Computed values

* CsCl-type ruthenium monoaluminide: r2SCAN compression modulus 223 GPa; vs experiment: bulk modulus 208 GPa (polycrystal, experimental column of Table 8)
* Pd₅CdP [P4/mmm, tetragonal], lattice fixed to that of Pd₅GaP: HSEsol density of states within about 0.2 eV of the Fermi energy 0.268 states/eV per atom